Calculated properties

orthorhombic IrMo₃Ta₄ (#47) was studied in r2SCAN meta-GGA, where its cell volume per atom equals 16.5 Å^3/atom.
monoclinic Ga₄InSn₂ (#15) was studied in r2SCAN meta-GGA, where its plasma energy equals 4.79 eV, its root-mean-square Fermi velocity equals 8.83 ×10⁵ m/s, its interconnect figure of merit ρλ equals 20.6 ×10⁻¹⁶ Ω m², its plasma frequency along the direction where it is lowest equals 2.47 eV, its plasma frequency along the direction where it is highest equals 7.11 eV and its ρ × λ (best axis) equals 10.2 ×10⁻¹⁶ Ω m².
Within r²SCAN+rVV10, rhombohedral Br₈KPu₄ (#166) is found to have a ΔH_f of -1.75 eV atom⁻¹.
In the lab, C6H12ClNO2 (P21) shows a volume of 9.16 Å³/atom (173 K, diffraction). monoclinic C₆H₁₂ClNO₂ (#4) was studied in r²SCAN+rVV10, where its cell volume per atom equals 8.7 Å^3/atom.
Within r²SCAN+U+rVV10, trigonal Cl₉Mn₂PdTl₃ (#164) is found to have a theoretical band gap of 1.20 eV.
Within r2SCAN meta-GGA, monoclinic AuO₈RhS₂ (#12) is found to have an effective electron mass in the b direction of 0.73 mₑ, a m_e* at 3° from [101] of 1.4 mₑ and a m_e* at 3° from [101̄] of 20 mₑ.
When Nd2NiO4 (low-temperature tetragonal (LTT) Ruddlesden-Popper, P42/ncm) is measured, the ordered moment is 1.59 μB (powder, for Ni, 1.5 K, earlier experiment). Nd2NiO4 (I4/mmm) was studied in HSE06 hybrid DFT (remark: 4f moments left out), where its max. abs. magnetic moment per Ni atom (within atomic spheres) equals 1.61 μB.
orthorhombic Ga₃Hf₃Ru (#63) was studied in r2SCAN meta-GGA, where its cell volume per atom equals 17.6 Å^3/atom.
Within r²SCAN+rVV10, the 119Sn Mössbauer spectrum of CsBiSnTe3 (P21/m) is found to have a tin isomer shift referenced to SnO₂ or CaSnO₃ of 2.83 mm/s, a Sn quadrupole splitting of 0.85 mm/s, a V_zz(Sn) of -10.2 ×10²¹ V/m² and a Sn quadrupolar asymmetry parameter η_Q of 0.15.
Within r²SCAN+rVV10, monoclinic HgNaS₂Tl (#12) is found to have an electron effective mass m* of 0.34 mₑ.
Within r2SCAN meta-GGA, orthorhombic B₂Fe₃Ni (#42) (remark: metallic, and in good metals electrons carry most of the heat) is found to have a bulk/shear modulus ratio of 1.74, a compressional wave velocity of 7.58 km/s, a transverse sound velocity of 4.33 km/s, a v_m of 4.81 km/s, a characteristic Debye temperature Θ of 688 K and a κ_ph,min of 2.1 W m⁻¹ K⁻¹.
Within r²SCAN+rVV10, YMgSb2 (P4/nmm) is found to have a bulk/shear modulus ratio of 1.73, a compressional wave velocity of 4.26 km/s, a transverse sound velocity of 2.43 km/s, a v_m of 2.70 km/s, a characteristic Debye temperature Θ of 273 K and a κ_ph,min of 0.58 W m⁻¹ K⁻¹.